* DyTiGe (P4/nmm): r2SCAN average volume per atom 20.9 A^3/atom; vs expt.: volume = 20.63 Å³/atom (diffraction)
* Ag5Au2Sn (Pbam): r2SCAN average volume per atom 18.0 A^3/atom
* NaZnVF6 (P-31c): r2SCAN+U average volume per atom 12.7 A^3/atom
* Ca2Ni4ZnGe3 (P-4m2): r2SCAN average volume per atom 16.1 A^3/atom
* NpCr2Ge2 (Immm): r2SCAN average volume per atom 18.4 A^3/atom
* Tl2Mn2ZrSe4 (C2/m): r2SCAN average volume per atom 24.7 A^3/atom
* Pd4Sn3Si (Pm): r2SCAN average volume per atom 18.4 A^3/atom
* Ag3Fe2Br8 (C2/m): r2SCAN+U+rVV10 average volume per atom 27.1 A^3/atom
* YWO4Cl (C2/m): r2SCAN average volume per atom 17.4 A^3/atom
* LiCd3PS6 (Cc): r2SCAN average volume per atom 22.6 A^3/atom
* Cu2HfSeS2 (C2/m): r2SCAN average volume per atom 19.4 A^3/atom
* ZrNbAl2 (Pnma): r2SCAN average volume per atom 18.4 A^3/atom